Within revPBE, the P(i)[0] defect in Ga4Al2N3P3 (P3m1) (36-atom simulation cell) (remark: doubtful: the moment doesn't fit the electron count, so bands are partly filled on this k-mesh) is found to have a calculated E_LUMO − E_HOMO of 0.000 eV. Within DFT-PBEsol, an ordered In0.6Al0.4As0.8Sb0.2(010) slab (Cm) (8.5 Å thick layer) is found to have an ionisation energy of 5.05 eV. Within rev-vdW-DF2, HfSn3Zr4S16 (C2/m) is found to have a ΔHf of -1.24 eV/atom. Within SevenNet-0 (machine-learned potential), the V(Ge)[0] defect (site 2 of 7) in SnGe7Si4 (P3m1) (pure-element reservoirs, 36-atom supercell) is found to have a ΔEf of 0.35 eV. Ti3Ni3CdSi2 (Amm2) was studied in DFT-PBEsol, where its mean atomic volume equals 13.6 A^3/atom. Within RPBE, a CoCu3(110) slab (P4/mmm) (7.0 Å thick layer) is found to have a vacuum work function of 4.32 eV. A two-dimensional structure of ordered Sb2Se0.5S2.5 was studied in DFT-PBE, where its electron affinity (EA) equals 5.21 eV. A two-dimensional structure of ordered Al0.5In0.5Te0.5Se0.5 was studied in DFT (LDA) (remark: doubtful: it includes the strain energy of another functional's geometry), where its ΔHf equals -0.39 eV/atom. Within DFT (LDA), the Si(Sb) defect in ordered AlAs0.5Sb0.5 (R3m) (12.5% Si substitution) is found to have a calculated largest energy gap near the Fermi level of 0.557 eV and a calculated E_LUMO − E_HOMO of 0.000 eV. an ordered Sc0.6Al0.4N(100) slab (C2/m) (4.4 Å thick layer) was studied in DFT-PBEsol, where its avg. NN distance rNN equals 1.950 angstrom, its height difference between the highest and lowest nuclei in the film equals 3.216 angstrom and its shortest interatomic distance equals 1.830 angstrom. Within r2SCAN+D3(BJ), an ordered SrZr0.5Ti0.5O3(100) slab (I4/m) (5.6 Å thick layer) is found to have an electron affinity (EA) of 1.58 eV. A neutral O interstitial in Rb2O6IBr (R3m) (30-atom cell, from the pure elements) was studied in DFT (LDA) (remark: doubtful: it includes the strain energy of another functional's geometry), where its ΔEf equals 0.82 eV. In experiments on YAu (Pm-3m), the volume is 22.54 Å³/atom (diffraction). B2 YAu (Pm-3m) was studied in DFT-PBE, where its mean atomic volume equals 23.4 A^3/atom. Measurements on InSe (layered, R3m) find an electron affinity of 4.45 eV (few layers). Within HSE06@PBE, a two-dimensional structure of 3R-InSe (3L) is found to have an electron affinity (EA) of 4.50 eV. The V(Ca)[0] defect in CsCaH3 (R-3m) ((111) biaxial strain ε = -1% (indexed on the ordered crystal's axes), 45 atoms per cell) was studied in DFT-r2SCAN, where its net μ_spin per cell equals 2 μB and its largest atomic spin magnetic moment equals 0.233 μB. A two-dimensional structure of ordered W0.5Mo0.5S1.5Se0.5 (Pm) (2L) was studied in LAK (remark: doubtful), where its ionisation energy equals 5.85 eV.